First-principles data

PBE predicts that the (100) surface of beta-Ga2O3 (space group C2/m) (17.9 Å film) has a CBM depth below vacuum of 4.99 eV. As measured, it has an electron affinity of 4 eV (single crystal, (100) face, photoemission spectroscopy).
MACE-MPA-0 (machine-learned potential) predicts that orthorhombic Co<sub>2</sub>P has a volume per atom of 10.6 A^3/atom. When it is measured, the volume is 10.92 Å³/atom (diffraction).
PBE predicts that Ta<sub>3</sub>Ti (space group Fm-3m) has a mean density of states in a window of roughly ±0.4 eV centred on E<sub>F</sub> of 1.603 states/eV per atom and an enthalpy of mixing ΔH<sub>mix</sub> with respect to pure Im-3m tantalum and Im-3m titanium of 22.45 meV per atom.
PBE+D4 predicts that the (11-20) facet of BaSrNF (space group R3m) (5.8 Å film) has a calculated minimum direct band gap of 0.416 eV.
r2SCAN predicts that a neutral Sn vacancy (site 2 of 4) in SnSi2 (space group P3m1) (36-atom cell) has an average outward relaxation of the first-neighbor shell around the defect of -0.671 angstrom and a greatest distance moved by any host atom of 0.761 angstrom.
PBE gives the (100) facet of VO<sub>2</sub>(R) (6.9 Å film) an average nearest-neighbour interatomic distance of 1.842 angstrom, a film thickness (nucleus to nucleus) of 6.541 angstrom and a minimum distance between any two atoms of 1.788 angstrom.
PBE gives GaSc<sub>2</sub>N<sub>3</sub> (space group P-3m1) a calculated widest gap in the density of states around E<sub>F</sub> of 0.806 eV and a calculated HOMO-LUMO gap of 0.806 eV.
PBEsol gives Li<sub>2</sub>NbBiO<sub>6</sub> (space group R-3) a formation energy from the elements of -1.91 eV per atom.